- Sn4SSe3 (No. 6): rev-vdW-DF2 computed band gap 0.64 eV [experiment: Sn4SSe3 (alloy, Pnma): band gap = 0.99 eV (77 K)]
- Ca3AuN (Pm-3m): HSEsol computed band gap 0.00 eV
- cubic perovskite YAlO3, 20 GPa: GW (G₀W₀@PBE) computed band gap 4.78 eV
- cubic perovskite SrSnO3, 12 GPa: PBE+U computed band gap 1.96 eV [experiment: SrSnO3 (Pnma) at ambient pressure: band gap = 3.88 eV (powder, optical absorption edge)]